Q: What does B3LYP give for rhombohedral BaCsBr₃ (space group R3̄c) (at the lattice parameters of CsPbBr₃)?
A: The theoretical VBM–CBM gap is 6.00 eV.

Q: What does rev-vdW-DF2 give for InS (space group R-3m) (-1% biaxial strain in the (0001) plane) (remark: without LO-TO splitting)?
A: The top zone-centre optical mode is 289 cm^-1.
Experimentally, unstrained InS (Pnnm) has a highest zone-centre phonon of 317.6 cm⁻¹ (single crystal, 300 K, Raman scattering).